Calculated properties

| Crystal | Symmetry | System | Method | Remark | Result | observed |
|---|---|---|---|---|---|---|
| CoPt₂Al | R3m | constrained to the CoPt₂Ni lattice | rSCAN | - | near-Fermi-level density of states (DOS, window half-width ≈ 0.2 eV) 0.542 states/eV per atom; Fermi-surface average of vF 5.017 10⁵ m/s; spin polarization near the Fermi level -12.00 %; largest atomic spin magnetic moment 1.608 μ_B | - |
| LiGaSSe | P6̄m2 | - | PBE+D3(BJ) | - | near-Fermi-level density of states (DOS, window half-width ≈ 0.2 eV) 0.396 states/eV per atom | - |
| Bi₂Se₂Te | - | sheet, isotropic in-plane strain of +0.75% | HSE06@PBE | - | theoretical electronic band gap 1.54 eV | - |
| ordered Sn₀.₁₂₅Si₀.₃₇₅Ge₀.₅ | P4̄3m | - | DFT (PBEsol) | - | a-axis lattice constant 5.689 Å; mass per unit volume 4.449 g/cm³; mean nearest-neighbor separation 2.447 Å | - |
| Fe₂Co₂Ni | I4mm | - | MACE-MPA-0 (machine-learned potential) | - | average volume per atom 11.6 Å^3/atom | - |
| HfWCN | R3m | - | r2SCAN meta-GGA | - | near-Fermi-level density of states (DOS, window half-width ≈ 0.2 eV) 0.298 states/eV per atom; Fermi-surface average of vF 6.715 10⁵ m/s | - |
| Fe3Co2 | Fmmm | - | DFT-LDA | - | net magnetization 2.06 μB/atom | - |
| Ru₂CoNi | P2/m | constrained to the Fe₂CoNi lattice | DFT (PBEsol) | - | mean nearest-neighbor separation 2.463 Å; Ru-site bond length averaged over the 12 nearest neighbours 2.478 Å | - |
| Hf₂TiSnS₈ | - | sheet, ΔL/L0 = +1.5% along the in-plane direction orthogonal to a shortest lattice vector, other dimensions clamped | HSEsol | - | electron affinity (EA) 5.56 eV | - |
| MgCd₂SSe₂ | Imm2 | - | DFT (PBE) | - | average volume per atom 27.3 Å^3/atom | - |
| InGaAlAs₃ | P3m1 | - | GW (G0W0@PBE) | - | theoretical direct band gap 0.895 eV | - |
| ordered In₀.₅Ga₀.₅P | P3m1 | - | GFN1-xTB (tight binding) | without LO-TO splitting | maximum zone-center phonon frequency (no LO-TO splitting) 341 cm⁻¹ | In0.5Ga0.5P (alloy, F-43m): highest zone-centre phonon 372 cm⁻¹ (infrared transmission) |
| Sc₂Ni₂SnTe | R3m | external pressure of 6 GPa | GW (G0W0@PBE) | - | theoretical direct band gap 1.212 eV | - |
| Ni | I4/mmm | - | DFT (PBE) | - | a-axis lattice constant 2.488 Å; lattice constant c 3.500 Å; mass per unit volume 8.997 g/cm³; mean nearest-neighbor separation 2.482 Å | Ni (fcc, Fm-3m): density 8.8 g/cm³ (298 K) |
| TiWO₅ | Amm2 | - | DFT (PBE) | - | formation energy from the elements -2.43 eV/atom | - |
| Ni5AuSn2 | Amm2 | - | DFT (PBEsol) | - | mass per unit volume 11.26 g/cm³; mean nearest-neighbor separation 2.569 Å; a-axis lattice constant 4.303 Å; unit-cell edge length b 5.481 Å; lattice constant c 9.102 Å; Ni-site bond length averaged over the 12 nearest neighbours 2.663 Å | - |
| NbN | Fm-3m | - | DFT (PBE) | - | near-Fermi-level density of states (DOS, window half-width ≈ 0.2 eV) 0.499 states/eV per atom; Fermi-surface average of vF 8.271 10⁵ m/s | - |
| YScAlN3 | Imm2 | - | DFT (PBE) | - | reciprocal of the direction-averaged inverse hole effective mass 0.388 m0 | - |
| ScPb₂TaO₆ | Pmm2 | - | DFT (PBE) | doubtful | reciprocal of the direction-averaged inverse hole effective mass 0.529 m0 | - |
| B20 CoSi | P2₁3 | biaxial ε∥ = -3%, (001) plane | GFN1-xTB (tight binding) | - | average volume per atom 11.1 Å^3/atom | - |
| Zn4SSe3 | P-6m2 | - | r2SCAN meta-GGA | without LO-TO splitting | maximum zone-center phonon frequency (no LO-TO splitting) 280 cm⁻¹ | - |
| monoclinic NiP2 | C2/c | -1.6% biaxial strain in the (100) plane | DFT (PBEsol) | - | average volume per atom 14.0 Å^3/atom | unstrained NiP2 (C2/c): volume 14.59 Å³/atom (diffraction) |
| Ti₂NbVN₄ | C2/m | biaxial ε∥ = +3.6%, (001) plane | PET-MAD-S 1.6 (machine-learned potential) | - | average volume per atom 10.1 Å^3/atom | - |
| PbHgS₂ | P3m1 | - | rVV10 | without LO-TO splitting | maximum zone-center phonon frequency (no LO-TO splitting) 255 cm⁻¹ | - |
| HgI | Fm-3m | - | rSCAN | doubtful: it includes the strain energy of another functional's geometry | formation energy from the elements -0.21 eV/atom | Hg2I2 (I4/mmm): formation enthalpy -121.34 kJ/mol (298 K) |
| MoP | P6₃/mmc | - | r2SCAN meta-GGA | - | near-Fermi-level density of states (DOS, window half-width ≈ 0.2 eV) 0.415 states/eV per atom; Fermi-surface average of vF 6.132 10⁵ m/s | - |
| TaNbV₂O₁₀ | Pm | - | DFT (PBE) | - | shortest V–neighbor distance in the first coordination shell 1.596 Å; d_max from V to its first coordination shell 1.756 Å | - |
| HfSi₂GeO₈ | Pm | - | r²SCAN+rVV10 | - | modulus of rigidity (Hill average) 30.56 GPa; E_VRH 69.53 GPa; νH 0.138; polycrystalline longitudinal sound velocity 3.916 km s⁻¹; transverse acoustic velocity vT in polycrystalline form 2.538 km s⁻¹ | - |
| MoReS₄ | R3m | external pressure of 1.5 GPa | DFT (PBE) | - | near-Fermi-level density of states (DOS, window half-width ≈ 0.2 eV) 0.600 states/eV per atom | - |
| ordered Rb₀.₅K₀.₅Cl | P4/mmm | +1.5% [100] uniaxial strain | MACE-MPA-0 (machine-learned potential) | - | average volume per atom 35.3 Å^3/atom | - |
| LiFe₂ZnAs₂ | P4mm | +2% [001] uniaxial strain | DFT (PBE) | - | average volume per atom 14.5 Å^3/atom | - |
| MnSiS₃ | - | sheet | DFT-LDA | - | net magnetization 0.44 μB/atom | - |